Computed values

Crystal  Space group  Functional  Largest atomic spin magnetic moment [μ_B]  measured
Sr2NiWO6  I4/m  LDA  1.523  ordered moment 1.9 μB (tetragonal B-site ordered double perovskite, for Ni, 1.5 K, neutron powder diffraction)